Simulation summary

Formula & Space group & experimental value & Method & Result \\
\hline
Ti4InAlC2 & P-6m2 & - & r²SCAN & ΔEf -0.78 eV/atom \\
PdZrSi & Pnma & - & r2SCAN, from the Fermi surface & average unscreened plasma frequency 1.05 eV \\
InLaLi₂ & Fm3̄m & - & r²SCAN & average volume per atom 22.6 Å3/atom \\
Sn₂TeS & Pmc2₁ & - & GGA-PBE & density 5.44 g/cm3; formation energy ΔEcp relative to the most competing phases 45 meV atom⁻¹; cohesive energy Ec 3.28 eV/atom \\
AlCuSi & F4̄3m & - & a learned potential, on a structure that the potential relaxed and DFT didn't & volume after relaxation with a machine-learning interatomic potential instead of DFT 14.88 Å3/atom; E_f (MLIP energy and geometry, not DFT-relaxed) -0.030 eV/atom; MLP-predicted formation energy with respect to competing phases for a structure relaxed by the MLP only, without DFT 104 meV atom⁻¹ \\
AgI & Cmcm & AgI (P6mm): volume = 34.45 Å³/atom (diffraction) & r2SCAN+rVV10 & average volume per atom 28.5 Å3/atom \\
Sn₆RhLu₂ & Cmmm & - & r²SCAN & highest Γ-point phonon frequency without LO–TO splitting 180 cm⁻¹; minimum optical vibrational frequency 48 cm⁻¹; frequency ω for in-phase motion of lutetium and its periodic copies 90 cm⁻¹ \\
Na₂RbBN₂ & Immm & - & HSE & calculated min. direct gap 3.08 eV \\
SnSrO₃ & R3̄ & SnSrO3 (orthorhombic, Pnma): density = 6.56 g/cm³ (powder, X-ray density) & r2SCAN+rVV10 & density 5.80 g/cm3; cohesive energy Ec 5.28 eV/atom \\
BaLiP & P4/nmm & - & r2SCAN+rVV10 & ΔEf -1.12 eV/atom \\
Cu₂CaSr & P6₃mc & - & r²SCAN & average volume per atom 28.8 Å3/atom \\
Bi₂YO₃Cl₃ & P2₁/m & - & r2SCAN+D4 & average volume per atom 18.4 Å3/atom \\